CsSnFBr2 (P21/m, no. 11) was studied in r2SCANh+SOC, where its volume equals 31.8 Å^3/atom. Within r²SCAN, Lu2AuZn (Pm, no. 6) is found to have a volume of 21.7 Å^3/atom. Within MACE-MPA-0 (machine-learned potential), SrPdO3 (C2/m) is found to have a volume of 14.1 Å^3/atom. Within GGA-PBEsol, GeSi3 (R3m) is found to have a volume of 20.6 Å^3/atom. PtRh2Cu (Cmmm) was studied in HSE03, where its volume equals 13.7 Å^3/atom. Within HSE, Ga2AlBP4 (P-42m, no. 111) is found to have a volume of 18.0 Å^3/atom. V4GeSiN2 (P-6m2, no. 187) was studied in r²SCAN, where its volume equals 11.3 Å^3/atom. Within SG4, Ni3InSn2 (P6/mmm, no. 191) (+3% biaxial strain in the (0001) plane) is found to have a volume of 17.5 Å^3/atom. wolframite-type magnesium wolframate (P2/c, no. 13) (-1% biaxial strain in the (001) plane) was studied in r²SCAN, where its volume equals 10.8 Å^3/atom. Experiment gives unstrained MgWO4 (P2/c) a volume of 10.98 Å³/atom (diffraction). Na2SICl3Br2 (Fmm2, no. 42) was studied in MACE-MPA-0+D3(BJ) (machine-learned potential) (remark: doubtful: it relaxed to a cell whose proportions differ from the given one's by over 8%), where its volume equals 28.8 Å^3/atom. Within HISS, barium fluosilicate (BaSiF6) (R-3m, no. 166) (+1% uniaxial strain along [0001]) is found to have a volume of 13.2 Å^3/atom. As measured, unstrained BaSiF6 (R-3m) has a volume of 13.08 Å³/atom (diffraction). TiTaMo2Ge2 (P4mm, no. 99) was studied in LDA, where its volume equals 15.6 Å^3/atom. Ti4C3N (P4/mmm, no. 123) was studied in MS0, where its volume equals 10.0 Å^3/atom. BeCu2GeSe2S2 (C2, no. 5) was studied in PET-OMAD-S (machine-learned potential), where its volume equals 18.3 Å^3/atom. MgPb2SnTeS3 (Pm, no. 6) was studied in HSE, where its volume equals 26.7 Å^3/atom. Within vdW-DF-cx, tin dibromide (SnBr2) (C2/m, no. 12) is found to have a volume of 30.9 Å^3/atom. MgCdS2 (P3m1, no. 156) (-1% uniaxial strain along [1-100]) was studied in CHGNet 0.3.0+D3(BJ) (machine-learned potential), where its volume equals 23.6 Å^3/atom. SnPb4Se2Te3 (R3m, no. 160) was studied in HISS, where its volume equals 31.7 Å^3/atom. CsNaS (P4/nmm, no. 129) was studied in PET-OMAD-S (machine-learned potential), where its volume equals 29.3 Å^3/atom. As measured, it has a volume of 30.43 Å³/atom (diffraction). Within optB88-vdW, TiMoP2 (P-3m1, no. 164) is found to have a volume of 15.1 Å^3/atom. Within r2SCAN+D4, layered α-lithium aluminium oxide is found to have a volume of 7.9 Å^3/atom. When LiAlO2 (P41212) is measured, the volume is 10.52 Å³/atom (diffraction). Nb2WTaC4 (Cm, no. 8) was studied in BLYP, where its volume equals 11.8 Å^3/atom. Within MACE-MPA-0 (machine-learned potential), velikite (Cu2HgSnS4) (-1.5% biaxial strain in the (001) plane) is found to have a volume of 21.8 Å^3/atom. Within GGA-PBEsol, Ba4PI4Br (C2/m) is found to have a volume of 44.1 Å^3/atom.